| formula | space group | measured | functional | result |
|---|---|---|---|---|
| Hg2MoO4 | P2/c | - | r2SCAN with independent particles and HSE06's gap, at long wavelengths | independent-particle birefringence Δn in the long-wavelength limit 0.278; index of refraction n(λ → ∞) at the independent-particle level 2.02 |
| NbO2 | I41/amd | NbO2 (I41/a): volume = 11.72 Å³/atom (diffraction) | r²SCAN | cell volume per atom 12 Å³/atom |